| Formula | Symmetry | System | experiment | Functional | Remark | Electron effective mass [m_0] |
|---|---|---|---|---|---|---|
| CuAu-ordered GaAlAs2 | P-4m2 | +0.8% uniaxial strain along [001] | - | GGA-PBEsol | doubtful | 0.07 |
| trigonal MgGeN2 | P3m1 | -3% biaxial strain parallel to (0001) | - | r²SCAN | - | 0.19 |
| tetragonal ordered Al0.25Sc0.25In0.5N | I-4m2 | - | - | optB88-vdW | doubtful | 0.16 |
| MgO | Fm-3m | +1.5% shear strain between [001] and [110] | - | GGA-PBEsol | - | 0.34 |
| cristobalite-type BPO4 | I-4 | +0.5% biaxial strain in the (001) plane | - | r²SCAN | - | 0.56 |
| wurtzite AlN | P63mc | -1.5% biaxial strain in the (0001) plane | - | AM05 | - | 0.31 |
| antifluorite Rb2Se | - | -2.25% biaxial strain parallel to (001) | - | WC | - | 0.31 |
| trigonal AlInScN3 | P3m1 | - | - | GGA-PBE | - | 0.53 |
| CuAu-ordered InGaP2 | P-4m2 | +2% biaxial strain in the (001) plane, other dimensions held | InGaP2 (alloy, F-43m): electron mass 0.092 m_e (film, optically detected cyclotron resonance) | GGA-PBEsol | - | 0.06 |
| rock-salt SrSe | - | under uniaxial strain of +0.75% in the [001] direction | - | MS2 | doubtful | 0.40 |
| trigonal AlYScN3 | P3m1 | - | - | PW91 | - | 0.29 |
| beta-SiC | - | - | electron mass 0.31 m_e (zincblende) | GGA-PBE | - | 0.29 |
| galena (PbS) | Fm-3m | - | electron mass 0.16 m_e (300 K, n-type, 1-17e17 cm-3, apparent Faraday mass assuming spherical energy surfaces, Faraday rotation) | r²SCAN | - | 0.17 |
| zinc-blende ZnS | - | - | electron mass 0.2 m_e (infrared cyclotron resonance in pulsed fields) | LDA | - | 0.16 |
| cubic AlSb | F-43m | - | electron mass 0.39 m_e (zincblende, X minimum) | LAK | doubtful | 0.18 |
| cubic perovskite CsHgF3 | Pm-3m | at 10 GPa | - | GGA-PBEsol | - | 0.32 |
| Na3As-type Na3Sb | - | (0001)-plane biaxial strain: +2%, cell clamped out of plane | - | LDA | - | 0.06 |
| rock-salt CaO | Fm-3m | under uniaxial strain of +1.6% in the [111] direction | unstrained CaO (phase not stated): electron mass 0.68 m_e (700 to 800 K, polaron, Hall mobility) | GLLB-SC | - | 0.63 |
| CaMg2C3N6 | C2/m | - | - | GGA-PBEsol | doubtful | 0.89 |
| rhombohedral ZnSiN2 | R-3m | - | - | GGA-PBE | - | 0.43 |
| CaMg2Bi2 | P-3m1 | at 2 GPa | - | WC | - | 0.28 |
| tetragonal AlSc2N3 | I4/mmm | - | - | revPBE | - | 0.23 |
| rorisite (CaFCl) | P4/nmm | +3% biaxial strain in the (001) plane | - | r²SCAN | - | 0.66 |
| tetragonal PbHCl | P4/nmm | lattice parameters set to PbFCl values | - | LDA | - | 0.24 |